First-principles data

compound & space group & case & functional & result & expt. \\
\hline
SnTiPb$_{2}$O$_{6}$ & P4/mmm & at 15 GPa & PBEsol & volume 12 Å³ per atom & - \\
In$_{3}$Cl$_{2}$I & P-6m2 & - & PBE & density 4.103 g/cm³; mean distance to the nearest neighbour 3.280 Å; lattice constant a 4.553 Å; lattice constant c 12.22 Å; mean distance from the In site to its first shell of neighbours 3.378 Å & - \\
Mn$_{7}$VC$_{2}$ & P4/mmm & - & MACE-MPA-0 (machine-learned potential) & formation energy -0.1 eV per atom & - \\
Ti$_{4}$C$_{3}$ & R-3m & on the lattice of Al4C3 & PBEsol & mean distance to the nearest neighbour 2.002 Å; mean distance from the Ti site to its 4 nearest neighbours 2.058 Å & - \\
GaAs & P63/mmc & - & PBE & volume 20 Å³ per atom & GaAs (F-43m): volume = 22.59 Å³/atom (diffraction) \\
ZnCdPBr & R3m & - & LDA & density of states within about 0.2 eV of the Fermi level 0.132 states/eV per atom; mean Fermi velocity 5.923 10⁵ m/s & - \\
Ge4S7Se & P3m1 & +3% biaxial strain in the (0001) plane & PBE+D3(BJ) & volume 20 Å³ per atom & - \\
ReMoS$_{2}$Te$_{2}$ & P3m1 & -1.5% biaxial strain in the (0001) plane & PBE+D3(BJ) & lattice constant a 3.235 Å; lattice constant c 12.99 Å; density 8.485 g/cm³; mean distance to the nearest neighbour 2.500 Å; shortest distance from S to its first shell of neighbours 2.357 Å; longest distance from S to its first shell of neighbours 2.397 Å & - \\